First-principles data

compound; symmetry; case; functional; remark; result; measured
monoclinic niobium diarsenide (NbAs2); C2/m; As-site Fe (Fe(As)) (8-fold site), substituted fraction x = 1/24; TM; -; "total spin moment per cell 1.001 μ_B; maximum atom-resolved spin moment 2.413 μ_B"; -
orthorhombic ScTeSe; Cmcm; Te-site P (P(Te)), 25% P doping; r2SCAN+SOC; -; D(E) averaged from about 0.4 eV below to about 0.4 eV above EF 0.187 states/eV per atom; -
Ba2TiSe4; -; (100) film, about 7 Å thick (on the ordered crystal's own axes), with S for the outermost Se; DFT-r2SCAN; doubtful: the smearing may have much effect on the result; VBM depth below vacuum 4.20 eV; -
cubic Sb5Se8(001) slab; F-43m; film 17.5 angstroms in thickness; TM; doubtful: it includes the strain energy of another functional's geometry; E_surf 0.15 J m⁻²; -
NbMo4; Fmmm; (010) surface, 9.0 Å film; N12; -; E_vac − EF 4.19 eV; -
hexagonal CuNi3Co3; P63/m; -; DFT-PBEsol; -; lowest zone-center optical phonon frequency (negative if imaginary) 140.2 cm⁻¹; -
tetragonal Ru2ScZr2Mg; I4mm; -; rMS-RPBEl; doubtful: it includes the strain energy of another functional's geometry; excess enthalpy over a mechanical mixture of P4/mmm MgSc3Ru2 and P4/mmm MgZr3Ru2 -8.773 meV per atom; -
monoclinic IrRh3Ge4; Pm; neutral Ge vacancy defect (Vac(Ge)) (site 4 of 4), 32 atoms/cell; DFT-HSE06; -; D(E) averaged from about 0.4 eV below to about 0.4 eV above EF 0.365 states/eV per atom; -
tetragonal PdCoY2C; P4/mmm; -; DFT-r2SCAN; -; "lattice parameter a 4.966 angstrom; length of lattice vector c 3.569 angstrom"; -
orthorhombic Pt3Co; Pmmm; Co-site Ni (Ni(Co)), substituted fraction x = 1/8; DFT-PBEsol; -; "D(E) averaged from about 0.4 eV below to about 0.4 eV above EF 1.292 states/eV per atom; spin polarization near the Fermi level -23.45 %; total spin moment per cell 21.54 μ_B; maximum atom-resolved spin moment 1.998 μ_B"; -
monoclinic ZnCa5O6; C2/m; Ca-site Bi (Bi(Ca)) (site 3 of 3), substituted fraction x = 1/20; WC; doubtful: it includes the strain energy of another functional's geometry; substitutional energy 6.75 eV; -
PtCoCu2Al4; I4/mmm; -; HSE12s; doubtful: it includes the strain energy of another functional's geometry; excess enthalpy over a mechanical mixture of Im-3m PtCu3Al4 and Im-3m PtCo3Al4 145.6 meV per atom; -
monoclinic Nb2NiS4Se2; C2/m; 2D sheet, 1 ML; rVV10; -; D(E) averaged from about 0.2 eV below to about 0.2 eV above EF 0.206 states/eV per atom; -
Sc2Pd9Te; P4/mmm; Pt substituting for Pd (site 4 of 4), 2.78% Pt; DFT-PBEsol; -; D(E) averaged from about 0.4 eV below to about 0.4 eV above EF 0.626 states/eV per atom; -
orthorhombic In4Zn3AgBa2; C222; -; DFT-r2SCAN; -; D(E) averaged from about 0.4 eV below to about 0.4 eV above EF 0.501 states/eV per atom; -
hexagonal PtTi6Ge2; P-62m; neutral Pt antisite on the Ti site (Pt(Ti)) (13-fold site), 27 atoms/cell; DFT-r2SCAN; -; "mean radial displacement of the defect's first coordination shell (positive outward) -0.017 angstrom; max. displacement of host atoms 0.146 angstrom"; -
monoclinic MnSe2O5; C2/c; neutral interstitial Se (Se(i)), 32-atom cell, chemical potentials of the pure elements; DFT-r2SCAN; -; E_f 2.99 eV; -
tetragonal AlZn3Zr4; P4/mmm; neutral Zn vacancy defect (Vac(Zn)) (site 1 of 2), 32 atoms/cell; DFT-r2SCAN; -; "mean radial displacement of the defect's first coordination shell (positive outward) -0.041 angstrom; max. displacement of host atoms 0.068 angstrom"; -
Ba2CaCu2ZnO6; P4/mmm; (101) surface, 3.7 Å film; EV93; -; calculated band gap 0.00 eV; -
AlB2AsPSb; Cm; -; DFT-r2SCAN; -; "longitudinal sound speed in the polycrystalline material 6.824 km s⁻¹; polycrystalline transverse sound velocity 4.173 km s⁻¹; Debye temperature ΘD from the average sound velocity 528.1 K"; -
cubic In7Y; Fm-3m; In-site Mg (Mg(In)) (next to 12 In), substituted fraction x = 1/28; DFT-r2SCAN; -; "lattice parameter a 9.336 angstrom; mean dopant–neighbour distance over the 12 closest atoms 3.276 angstrom; relative change in mean atomic volume -0.966 %"; -
ScPt12Sn3; P4/mmm; neutral Pt vacancy (site 5 of 5), 32-atom cell; DFT-r2SCAN; -; D(E) averaged from about 0.4 eV below to about 0.4 eV above EF 0.419 states/eV per atom; -
hexagonal MnHf6P2; P-62m; -; MACE-MPA-0 (machine-learned potential); -; average volume per atom 18.0 Å³ per atom; -
rhombohedral NbCrCN; R3m; neutral N antisite on the C site (N(C)), 28 atoms/cell; HSE03; -; "total spin moment per cell 13.15 μ_B; maximum atom-resolved spin moment 2.447 μ_B"; -
tetragonal Ir2WTi3; P4/mmm; -; PET-OMat-S (machine-learned potential); -; "elastic stiffness coefficient c44 92.20 GPa; Voigt-Reuss-Hill Poisson ratio ν_VRH 0.391"; -
hexagonal Sn3PdLa3Ge2; P-62m; -; BEEF-vdW; -; D(E) averaged from about 0.2 eV below to about 0.2 eV above EF 0.579 states/eV per atom; -
L12 Co3Ta; Pm-3m; Ta-site Sb (Sb(Ta)), substituted fraction x = 1/8; N12; -; D(E) averaged from about 0.4 eV below to about 0.4 eV above EF 1.098 states/eV per atom; -
monoclinic BiIn4; C2/m; -; r2SCAN-L; -; D(E) averaged from about 0.2 eV below to about 0.2 eV above EF 0.462 states/eV per atom; -
chalcopyrite magnesium silicon arsenide; -; Si-site Se (Se(Si)), substituted fraction x = 1/8; HISS; doubtful; calculated width of the largest electronic gap close to EF 0.724 eV; undoped MgSiAs2 (I-42d): optical gap = 1.83 eV (at an unstated temperature)
tetragonal ZnMg4Sr5(101) slab; P4/mmm; film 11.9 angstroms in thickness; DFT-r2SCAN; doubtful: it includes the strain energy of another functional's geometry; E_surf 0.61 J m⁻²; -
monoclinic SnCo2Ge(001) slab; P21/c; film 5.4 angstroms in thickness; DFT-HSE06; doubtful; E_vac − EF 4.34 eV; -
orthorhombic lanthanum cuprate (La2CuO4); Cmce; Cu-site Bi (Bi(Cu)), substituted fraction x = 1/4; DFT-HSE06; -; D(E) averaged from about 0.4 eV below to about 0.4 eV above EF 0.119 states/eV per atom; -